Computed values

HSE03 run on TlPbI3 (Cmcm), (110) surface, 13.1 Å film finished: theoretical minimum direct band gap = 2.884 eV [measured: bulk TlPbI3 (Cmcm): band gap = 2.3 eV]
LDA run on GeBi2Te4 (#166), 2D sheet, N = 2 layers finished: theoretical minimum direct band gap = 0.608 eV [measured: bulk GeBi2Te4 (trigonal, R-3m): band gap = 0.19 eV]
HSE06@PBE run on LiInSe2 (Pna21), (010) surface, 12.6 Å film finished: theoretical minimum direct band gap = 2.722 eV [measured: bulk LiInSe2 (Pna21): band gap = 2.85 eV]
r2SCAN+D4 run on beta-cristobalite silicon dioxide (#122), (110)-oriented surface, 8.8 Å thin film finished: theoretical minimum direct band gap = 4.353 eV [measured: bulk SiO2 (P42/mnm): optical gap = 8.75 eV (single crystal, 290 K, optical absorption threshold)]
HSE06@PBE run on tin(IV) selenide (#122), (110)-oriented surface, 10.2 Å thin film finished: theoretical minimum direct band gap = 1.962 eV [measured: SnSe2 (phase not stated): smallest direct gap = 1.97 eV (single crystal, 77 K, allowed direct transitions, n-type, optical absorption)]
GGA-PBE run on InGaAlN3 (#156), (11-20)-oriented surface, 9.9 Å thin film finished: theoretical minimum direct band gap = 0.982 eV
PBE0@PBE run on MoWTe4 (C2/m), sheet, 2 layers finished: theoretical minimum direct band gap = 2.084 eV
GLLB-SC run on monoclinic zinc tungsten oxide, (001)-oriented surface, 4.9 Å thin film finished: theoretical minimum direct band gap = 6.196 eV
r²SCAN run on Hf2PtNiSn2 (#160) finished: theoretical minimum direct band gap = 1.308 eV
GGA-PBEsol run on chalcopyrite CuInS2 (I-42d), (110) surface, 7.8 Å film finished: theoretical minimum direct band gap = 0.740 eV [measured: bulk CuInS2 (chalcopyrite, I-42d): band gap = 1.55 eV]
GGA-PBE run on GeSi5 (#44), (100)-oriented surface, 3.9 Å layer with hydrogen surface passivation finished: theoretical minimum direct band gap = 2.090 eV
RPBE run on alpha-molybdic oxide (#62), 2D sheet, 1-layer-thick film finished: theoretical minimum direct band gap = 2.281 eV [measured: MoO3 (orthorhombic alpha-MoO3, Pnma): smallest direct gap = 3.2 eV (nanostructure, diffuse reflectance spectroscopy)]
LDA run on cadmium monoantimonide (#61), (001)-oriented surface, 8.7 Å thin film finished: theoretical minimum direct band gap = 0.690 eV
HSE06@PBE run on ZnO (P42/mnm), (100) surface, 11.2 Å film finished: theoretical minimum direct band gap = 2.652 eV [measured: bulk ZnO (wurtzite, P63mc): band gap = 3.2 eV]
GGA-PBEsol run on wurtzite cuprous chloride, (11-20)-oriented surface, 7.5 Å thin film finished: theoretical minimum direct band gap = 1.354 eV [measured: bulk CuCl (F-43m): band gap = 3.39 eV (2 K)]
vdW-DF-cx run on Pb2SSe (#99), (110)-oriented surface, 18.4 Å thin film finished: theoretical minimum direct band gap = 0.801 eV [measured: bulk PbS0.5Se0.5 (alloy, Fm-3m): band gap = 0.33 eV (300 K)]